DFT results

r2SCAN run on orthorhombic PdCs₂F₃Cl (space group Amm2) finished: V/N = 26.2 A^3/atom
LDA run on trigonal Sn₂ZrS₂Se₄ (space group P-3m1) finished: V/N = 23.3 A^3/atom
r2SCAN+rVV10 run on ReO3-type titanous fluoride finished: V/N = 14.9 A^3/atom; vs observed: TiF3 (R-3c): volume = 14.53 Å³/atom (diffraction)
HSE06 run on rhombohedral Cu₂Si (space group R-3m) finished: V/N = 13.3 A^3/atom
PET-OMAD-S (machine-learned potential) run on hexagonal AlB₂N₃ (space group P6₃mc), at p = 4 GPa finished: V/N = 7.3 A^3/atom
optB86b-vdW run on trigonal PtSn₂SSe₅ (space group P3m1), at p = 4 GPa finished: V/N = 21.7 A^3/atom
MACE-MPA-0 (machine-learned potential) run on hexagonal Al₆Sc₂Y (space group P6/mmm) finished: V/N = 19.2 A^3/atom
PBEsol run on orthorhombic NbTa₅N₁₀ (space group Amm2) finished: V/N = 12.7 A^3/atom
r2SCAN run on rhombohedral silver(I) hexafluoroantimonate (space group R-3) (remark: doubtful: it relaxed to a cell whose proportions differ from the given one's by over 8%) finished: V/N = 15.8 A^3/atom; vs observed: AgSbF6 (Ia-3): volume = 14.93 Å³/atom (diffraction)
SevenNet-l3i5 (machine-learned potential) run on orthorhombic VZrHf₂N₄ (space group Pmmm) finished: V/N = 11.2 A^3/atom
r2SCAN run on rock-salt InSe (space group Fm-3m), +2.25% biaxial strain in the (001) plane (remark: doubtful: the k-mesh, or the interpolation on it, may be too coarse) finished: V/N = 25.7 A^3/atom
WC run on rhombohedral AuCs₂Br (space group R3m) finished: V/N = 45.9 A^3/atom
r2SCAN+rVV10 run on W3Mn (space group Cmmm) finished: V/N = 15.0 A^3/atom
BEEF-vdW run on BaPt3 (space group R-3m) finished: V/N = 25.4 A^3/atom
PBEsol run on orthorhombic CoMn (space group Pmma), (001) in-plane biaxial strain of -0.5% finished: V/N = 9.9 A^3/atom
r2SCAN run on orthorhombic AlSc₂N₃ (space group Immm), uniaxial [010] strain of +1.2% finished: V/N = 10.5 A^3/atom
r2SCAN+D3(BJ) run on triclinic PtPdS₄Cl₄ (space group P-1) finished: V/N = 20.7 A^3/atom
LDA run on orthorhombic Cs₂H₂FCl₃ (space group Fmm2) finished: V/N = 24.8 A^3/atom
HSEsol run on monoclinic Ga₄Zr₃Hf (space group Cm) finished: V/N = 18.6 A^3/atom
MACE-MPA-0 (machine-learned potential) run on monoclinic ZrGe₂O₆ (space group Cm) (remark: doubtful) finished: V/N = 11.3 A^3/atom
PBEsol run on tetragonal SnGeAs₂ (space group I-42d) finished: V/N = 23.9 A^3/atom
HSE06 run on Ag2ZnPbO4 (space group I-4) finished: V/N = 15.8 A^3/atom
r2SCAN run on rhombohedral Sn₂Pb₂SeTe₃ (space group R3m) finished: V/N = 32.2 A^3/atom
WC run on tetragonal Zn₅S₂Te₃ (space group I-4m2) finished: V/N = 24.0 A^3/atom